{"formula": "trigonal SrSn₂Ge₂ (strontium tin germanide)", "sg": "P3̄m1", "xc": "r2SCAN", "volume [Å³/atom]": 28}
{"formula": "trigonal InB₃P₃As", "sg": "P3m1", "xc": "PBEsol", "remark": "doubtful: the cell is unstable against strain in DFT", "elastic constant C11 [GPa]": 227.3, "elastic constant C12 [GPa]": 60.09, "elastic constant C13 [GPa]": 18.05, "elastic constant C33 [GPa]": 55.55, "elastic constant C44 [GPa]": -30.15}
{"formula": "ZrPt7", "sg": "Fm-3m", "xc": "r2SCAN", "electron-phonon coupling constant λ": 0.374, "electrons' mean free path at 300 K [nm]": 5.722}
{"formula": "cubic intermetallic CaAg₂In", "sg": "Fm3̄m", "xc": "PET-MAD-S 1.6 (machine-learned potential)", "remark": "without LO-TO splitting", "highest zone-center phonon [cm-1]": 198}
{"formula": "orthorhombic Sc₂CoNi₅B₄ (scandium cobalt nickel boride)", "sg": "Cmmm", "xc": "r2SCAN", "formation energy [eV/atom]": -0.5}
{"formula": "orthorhombic intermetallic La₂PdIrMg₄", "sg": "Amm2", "case": "cell parameters taken from La₂PdIrIn₄", "xc": "optB88-vdW", "density of states within about 0.2 eV of the Fermi level [states/eV per atom]": 0.684}
{"formula": "In2Ga3As5", "sg": "I-4m2", "case": "on the lattice of In2Ga3Sb5", "xc": "HSE06", "computed band gap [eV]": 0.0, "experiment": "Ga0.6In0.4As (alloy, F-43m): band gap = 0.9 eV (polycrystal, direct, n-type, extrapolated to 0 K, optical absorption)"}
{"formula": "cubic AuSbSn", "sg": "F4̄3m", "xc": "HSE06", "volume [Å³/atom]": 26}
{"formula": "Cd3Mg2S3Se2", "sg": "R3m", "xc": "PBEsol", "hole mass (harmonic mean over directions) [m_e]": 0.386, "shear modulus (Hill average) [GPa]": 16.47, "Young's modulus (Hill average) [GPa]": 45.01, "elastic constant C11 [GPa]": 84.07, "elastic constant C12 [GPa]": 45.23}
{"formula": "TiSSe", "sg": "P3m1", "xc": "rVV10", "formation energy [eV/atom]": -1.3}
{"formula": "cubic intermetallic AuGaSn", "sg": "F4̄3m", "xc": "r2SCAN", "elastic constant C44 [GPa]": 13.20, "Poisson's ratio (Hill average)": 0.422, "longitudinal speed of sound in a polycrystal [km/s]": 3.156, "transverse speed of sound in a polycrystal [km/s]": 1.161, "elastic Debye temperature [K]": 139.8}
{"formula": "Li2Be2PAs", "sg": "P4mm", "xc": "r2SCAN", "formation energy [eV/atom]": -0.6}
{"formula": "tetragonal intermetallic TiIrCo₂", "sg": "P4/mmm", "xc": "HSE12s", "computed band gap [eV]": 0.0}
{"formula": "Ge3Se2Te", "sg": "P21/m", "xc": "MACE-MPA-0 (machine-learned potential)", "remark": "doubtful: the cell's symmetry or starting geometry may have kept it from a lower structure; without LO-TO splitting", "highest zone-center phonon [cm-1]": 183}
{"formula": "monoclinic Sn₂Sb₂Te₅", "sg": "Cm", "xc": "LAK", "remark": "doubtful: it includes the strain energy of another functional's geometry", "formation energy [eV/atom]": -0.1}
{"formula": "tetragonal ordered PbSn₀.₅Ge₀.₅As₂", "sg": "I4̄", "xc": "LDA", "remark": "doubtful: it includes the strain energy of another functional's geometry", "formation energy [eV/atom]": 0.2}
{"formula": "cubic intermetallic ScTiFe₄", "sg": "F4̄3m", "xc": "r2SCAN", "remark": "doubtful", "density of states within about 0.2 eV of the Fermi level [states/eV per atom]": 0.390, "spin polarisation near the Fermi level [%]": -14.95, "largest spin moment on one atom [μB]": 2.539}
{"formula": "tetragonal ZnPbAs₂ (zinc lead arsenide)", "sg": "I4̄2d", "case": "at a pressure of 2 GPa", "xc": "PBEsol", "volume [Å³/atom]": 25}
{"formula": "AlAsSiO", "sg": "P4/nmm", "xc": "HSE06", "formation energy [eV/atom]": -1.0}
{"formula": "β-Ge₃N₄", "case": "at a pressure of 15 GPa", "xc": "r²SCAN+D3(BJ)-ATM", "lowest optical phonon at the zone centre (negative if imaginary) [cm⁻¹]": 94.31, "mean electronic relative permittivity": 4.559, "long-wavelength refractive index (mean over directions)": 2.135, "birefringence (extraordinary less ordinary index)": 0.034, "experiment": "Ge3N4 (Fd-3m) at ambient pressure: refractive index = 2.4 (Brillouin scattering combined with laser ultrasonics)"}
{"formula": "monoclinic PbO₂ (lead oxide)", "sg": "C2/m", "case": "at a pressure of 12 GPa", "xc": "SevenNet-0 (machine-learned potential)", "remark": "without LO-TO splitting", "highest zone-center phonon [cm-1]": 548, "experiment": "PbO2 (P42/mnm) at ambient pressure: highest zone-centre phonon = 653 cm⁻¹ (Raman)"}
{"formula": "orthorhombic intermetallic V₃Pd", "sg": "Cmmm", "xc": "r2SCAN", "volume [Å³/atom]": 14, "experiment": "V3Pd (Pm-3n): volume = 14.07 Å³/atom (diffraction)"}
{"formula": "TiMoCN", "sg": "P-3m1", "xc": "AM05", "remark": "doubtful: it includes the strain energy of another functional's geometry", "formation energy [eV/atom]": -0.9}
{"formula": "cubic Mg₆TlGaN (magnesium thallium gallium nitride)", "sg": "F4̄3m", "xc": "PBEsol", "bulk modulus [GPa]": 54}
{"formula": "orthorhombic intermetallic Nb₅Ir", "sg": "Cmmm", "xc": "r2SCAN", "density [g/cm³]": 10.55, "mean distance to the nearest neighbour [Å]": 2.783, "lattice constant a [Å]": 4.607, "lattice constant b [Å]": 13.71, "lattice constant c [Å]": 3.272, "mean distance from the Nb site to its first shell of neighbours [Å]": 2.922}
{"formula": "TiGeSi2O8", "sg": "Immm", "case": "+1.6% biaxial strain in the (001) plane, other dimensions held", "xc": "MACE-MPA-0 (machine-learned potential)", "energy relative to the unstrained cell [meV/atom]": 10.12, "mean in-plane stress, positive in tension [GPa]": 10.74}
{"formula": "K3NaCu2As2", "sg": "Pm", "xc": "PBEsol", "hole mass (harmonic mean over directions) [m_e]": 1.425, "shear modulus (Hill average) [GPa]": 11.15, "Young's modulus (Hill average) [GPa]": 28.89, "highest zone-centre vibration of the computed cell [cm⁻¹]": 287.4, "energy of mixing from Na2CuAs and K2CuAs in the Cmcm structure [meV/atom]": 13.94, "Poisson's ratio (Hill average)": 0.295}
{"formula": "tetragonal AgGaS₂", "case": "-0.75% axial strain in the [001] direction", "xc": "DD-r²SCANH", "computed band gap [eV]": 2.6, "experiment": "unstrained AgGaS2 (I-42d): band gap = 2.58 eV"}
{"formula": "cubic RbBaP (rubidium barium phosphide)", "sg": "F4̄3m", "xc": "r2SCAN", "remark": "doubtful", "hole mass (harmonic mean over directions) [m_e]": 1.270}
{"formula": "tetragonal ordered Hg₀.₅Cd₀.₅C₂N₂S₂", "sg": "I4̄", "case": "cell parameters taken from HgZnC₄N₄S₄", "xc": "HSE06", "computed band gap [eV]": 3.7, "experiment": "unstrained Hg0.5Cd0.5C2N2S2 (I-4): band gap = 3.27 eV"}
{"formula": "rhombohedral InSiP", "sg": "R3m", "xc": "PET-OMAD-S (machine-learned potential)", "shear modulus (Hill average) [GPa]": 34.75, "Young's modulus (Hill average) [GPa]": 89.43, "elastic constant C11 [GPa]": 116.1, "elastic constant C12 [GPa]": 49.29, "elastic constant C13 [GPa]": 38.96, "elastic constant C33 [GPa]": 144.0}
{"formula": "tetragonal EuFeGe₃ (europium iron germanide)", "sg": "I4mm", "xc": "N12", "magnetic moment [μB/atom]": 1.3}